DFT results

InAl2NAs2 [I-4m2], +1% biaxial strain in the (001) plane by r2SCAN => average volume per atom 19.2 A^3/atom
rock-salt calcium sulphide, pressure: 2 GPa by LDA => average volume per atom 21.3 A^3/atom [experiment: CaS (Fm-3m) at ambient pressure: volume = 23.03 Å³/atom (diffraction)]
Hg2STe [R3m, No. 160] by PBE => average volume per atom 31.7 A^3/atom
La2PTe [P4/mmm, No. 123] by PET-OMAD-S (machine-learned potential) => average volume per atom 29.9 A^3/atom
CaPb2P2 [P-3m1] by PBEsol => average volume per atom 26.7 A^3/atom
AlB2N3 [Cmc21, No. 36] by PBEsol => average volume per atom 7.2 A^3/atom
zinc-blende CdTe [F-43m], -1% uniaxial strain along [111] by PET-OMat-S+D3(BJ) (machine-learned potential) => average volume per atom 34.6 A^3/atom [experiment: unstrained CdTe (F-43m): volume = 34.01 Å³/atom (diffraction)]
TiMo5Pt2 [P-4m2, No. 115] by r2SCAN => average volume per atom 15.5 A^3/atom
ZrTaSi [Ima2, No. 46] by MACE-MPA-0 (machine-learned potential) => average volume per atom 17.7 A^3/atom
hexagonal close-packed rhenium by LDA => average volume per atom 14.3 A^3/atom [experiment: volume = 14.71 Å³/atom (diffraction)]
VNb2CN2 [I4/mmm] by r2SCAN => average volume per atom 10.4 A^3/atom
CV2 [P-3m1, No. 164] by PBE => average volume per atom 10.9 A^3/atom [experiment: CV2 (Pbcn): volume = 10.99 Å³/atom (diffraction)]